Calculated properties

Calculations on a (001)-oriented surface of IrTe2 (iridium ditelluride) (Pa-3, no. 205) (t_film = 6.5 Å) with PBE yield a work function of 4.57 eV. As measured, IrTe2 (P-3m1) has a work function of 5.3 eV (single crystal, (001) face, 298 K, photoemission secondary-electron edge).
Calculations on a (110)-cut slab of LaCu2In (thickness ≈ 7 Å) with PBEsol yield a work function of 3.23 eV.
Calculations on a (11-20)-cut slab of Zr (zirconium) (thickness ≈ 8 Å) with PBEsol yield a work function of 3.16 eV.
With LDA, we obtain for a (100)-oriented surface of TaNbP2 (Imm2, no. 44) (t_film = 6.6 Å) a work function of 4.90 eV.
Calculations on a (110)-oriented surface of NaBi (P4/mmm, no. 123) (t_film = 7.2 Å) with PBE yield a work function of 3.47 eV.
Calculations on a (100)-oriented surface of FeB-type hafnium monosilicide (Pnma, no. 62) (t_film = 3.4 Å) with LDA (remark: doubtful) yield a work function of 2.99 eV.
Calculations on a sheet of Ti2Sn2Te3SSe4 with PBEsol (remark: doubtful: the cells may differ in a second way, such as a distortion that only some of them made, so their differences needn't come from the stated change) yield a work function of 5.19 eV.
Calculations on a (10-10)-oriented surface of YAl2N3 (P-3m1, no. 164) (t_film = 8.1 Å) with BLYP yield a work function of 3.66 eV.
Calculations on a (11-20)-cut slab of LiPt (thickness ≈ 8 Å) with PBEsol yield a work function of 3.92 eV.
With PBE, we obtain for a (001)-oriented surface of Sr2CuO3 (distrontium copper trioxide) (Immm, no. 71) (t_film = 12.5 Å) a work function of 2.00 eV.
Calculations on a (11-20)-oriented surface of HfC (hafnium(IV) carbide) (P63mc, no. 186) (t_film = 3.8 Å) with PBEsol yield a work function of 3.73 eV. Measurements on HfC (Fm-3m) find a work function of 3.4 eV.
With PBE, we obtain for the (101) surface of FeO (P42/mmc) (4.9 Å film) (remark: not the ground state) a work function of 5.00 eV. Measurements on FeO (NaCl type, Fm-3m) find a work function of 3.85 eV.
Calculations on the (11-20) surface of MoP (P-6m2) (4.8 Å film) with RPBE yield a work function of 4.60 eV.
With PBE, we obtain for the (0001) surface of Lu (P63/mmc) (10.7 Å film) a work function of 3.18 eV. Experimentally, Lu (hcp, P63/mmc) has a work function of 3.3 eV.
With LDA, we obtain for the (010) surface of Pt2Mo-type VNi2 (Immm) (5.3 Å film) a work function of 4.44 eV.
With PBEsol, we obtain for a (110)-cut slab of CoFe (~10 Å thick, outermost Fe replaced by Al) a work function of 4.78 eV.
Calculations on the (001) surface of HfGe2 (Cmcm) (9.4 Å film) with r²SCAN+rVV10 yield a work function of 4.38 eV.
Calculations on the (111) surface of Pd3Li (Pm-3m) (9.0 Å film) with r2SCAN yield a work function of 4.65 eV.
With rev-vdW-DF2, we obtain for an atomically thin sheet of rhombohedral arsenic (3-layer slab) (remark: doubtful) a work function of 4.58 eV. When As (R-3m) is measured, the work function is 3.75 eV (flagged relatively uncertain, photoemission).
With MS2, we obtain for a (111)-cut slab of Au (gold) (~7 Å thick, outermost Au replaced by Pt) (remark: doubtful) a work function of 5.89 eV.
Calculations on the (111) surface of delta-TiH2 (Fm-3m) (7.7 Å film) with LDA yield a work function of 4.63 eV.
With PW91, we obtain for the (010) surface of VPtNi (Imm2) (9.1 Å film) a work function of 4.30 eV.
With r2SCAN, we obtain for a (101)-oriented surface of Zr2Ni (I4/mcm, no. 140) (t_film = 6.0 Å) a work function of 3.55 eV.
Calculations on a (100)-oriented surface of ScNbSi2 (Pmn21, no. 31) (t_film = 7.3 Å) with PBEsol yield a work function of 3.91 eV.
Calculations on a neutral Ge monovacancy in a sheet of GeSb2Te4 (GST-124) (28 atoms/cell) with PBEsol (remark: doubtful) yield a work function of 5.22 eV.
Calculations on a (11-20)-oriented surface of MgAg (R-3m, no. 166) (t_film = 7.5 Å) with BLYP yield a work function of 2.98 eV.
Calculations on a (110)-oriented surface of CsCl-type IrGa (t_film = 10.8 Å) with HSEsol yield a work function of 4.97 eV.
With PBE, we obtain for a (001)-oriented surface of delta′-dititanium nitride (I41/amd, no. 141) (t_film = 8.9 Å) a work function of 3.56 eV.
With PBEsol, we obtain for a (010)-oriented surface of TaWMo2Si8 (Cmm2, no. 35) (t_film = 3.9 Å) a work function of 4.47 eV.
Calculations on a (100)-oriented surface of MgW (Cmmm, no. 65) (t_film = 6.7 Å) with LDA yield a work function of 3.30 eV.
With r2SCAN, we obtain for a (010)-oriented surface of PdNiSi2 (Pmn21, no. 31) (t_film = 5.4 Å) a work function of 4.98 eV.
Calculations on an atomically thin sheet of HfTaTe4 (P2/m, no. 10) (2-layer slab) with PBE+D3(BJ) yield a work function of 4.46 eV.